Simulation summary

formula, space group, case, method, remark, result, measured
BaTiSe2H2, Pmm2, "Bi substituting for Se (6-fold site), 1 in 8", r2SCAN+rVV10, -, highest spin moment of any atom 0.276 μB, -
ZnSiN₂, "P3m1, trigonal", -, DFT-PBE, -, volume per atom 11 Å3/atom, -
3R-CuYO₂, -, -, MACE-MPA-0 (machine-learned potential), -, volume per atom 16 Å3/atom, -
Sc₃C₂F, "P3̄m1, trigonal", "V_C⁰, relative to the pure elements, supercell of 24 atoms", DFT-r2SCAN, -, formation energy E_f 2.3 eV, -
PtAlMo₆, "Pm3̄, cubic", -, DFT (LDA), -, bulk modulus K 278 GPa, -
HfS₂, -, "V_Hf⁰ in a sheet, 36-site supercell, μ_S at the S-rich limit", DFT-PBEsol, doubtful, formation energy E_f 4.7 eV, -
AlB₂, -, "(112̄0)-oriented film, approximately 8 Å thick", SCAN, -, work function φ 4.9 eV, -
alpha-SnSe, -, -, DFT (LDA), -, volume per atom 26 Å3/atom, SnSe (Fm-3m): volume 27.27 Å³/atom (diffraction)
InSb, -, -, PET-OMat-S+D3(BJ) (machine-learned potential), -, volume per atom 35 Å3/atom, volume 33.85 Å³/atom (diffraction)
MoWS₂Se₂, "P3m1, trigonal", "W_Se⁰ (next to 3 Mo), 24-site supercell", HSE03, -, computed highest occupied to lowest unoccupied eigenvalue gap 0.338 eV; total magnetic moment per cell 2 μB; highest spin moment of any atom 1.712 μB, -
(112̄0)-oriented Ga₃PAsSb surface, "P3m1, trigonal", film thickness 6.1 Å, HSEsol, -, electron affinity (EA) 4.7 eV, -
(101̄0)-oriented Ru₂Co₃Ir surface, "P3̄m1, trigonal", film thickness 6.8 Å, PET-OMat-S (machine-learned potential), -, surface energy σ 2.5 J m⁻², -
(112̄0)-oriented ZnHgSSe surface, "R3m, rhombohedral", film thickness 16.3 Å, DFT-PBEsol, -, electron affinity (EA) 4.8 eV, -
Ag3Al4, I4/mmm, "Au substituting for Ag (next to 12 Ag), 1 in 15", DFT-PBEsol, -, density of states N(E) averaged over approximately EF ± 0.4 eV 0.305 states/eV per atom, -
As₂Sb₂SeTe₄S, -, 2D form, HSE06@PBE, doubtful, electron affinity (EA) 4.6 eV, -
(100)-oriented beta-Ga₂O₃ surface, -, film thickness 6.1 Å, HSE06@PBE, -, computed energy gap 3.7 eV, "bulk Ga2O3 (β, C2/m): optical gap 4.7 eV (single crystal, (100) face, UV transmission)"